PW91 predicts that Pb2BiTaO6 (space group Fm-3m) has an electron effective mass of 0.33 mₑ. r2SCAN+rVV10 predicts that SnS (space group P6₃mc, #186) (remark: doubtful: it relaxed to a cell whose proportions differ from the given one's by over 8%) has a wavenumber of the lowest-lying optical phonon at the Brillouin zone centre (negative if imaginary) of 38.35 1/cm. GGA-PBEsol predicts that Co₂Ni₃Cu₃ (space group P4mm, #99) ((110) plane strained biaxially by -1%) has a mean atomic volume of 10.6 A^3/atom. r²SCAN predicts that Ti2SnO6 (space group C2) (-1% biaxial strain in the (001) plane) has a longest O–neighbour distance in the first coordination sphere of 1.945 Å and a strain component in the direction normal to (001) of 0.033 %. GGA-PBEsol predicts that ordered Si₀.₅Ge₀.₅ (space group Pmma, #51) (remark: without LO-TO splitting) has an ω_max(Γ) of 480 1/cm. Experiment gives Si0.5Ge0.5 (diamond-type random alloy, Fd-3m) a highest zone-centre phonon of 490 cm⁻¹ (film, 300 K, Raman scattering). GGA-PBE gives BiGaO3 (space group I4/mcm) (on the lattice of BiAlO3) an electron effective mass of 0.24 mₑ. rev-vdW-DF2 predicts that MoSnSe₄ (space group P2/m, #10) has a calculated density of 6.249 g/cc, an average distance from each atom to its closest neighbor of 2.581 Å, a length of lattice vector a of 5.738 Å, a length of lattice vector b of 3.562 Å, a cell length c of 6.906 Å and a conventional-cell β of 92.91 deg. GGA-PBEsol gives 4H-SiC (space group P63mc) (started as P63mc) an energy difference ΔE with respect to the R3m phase of -0.56 meV per atom.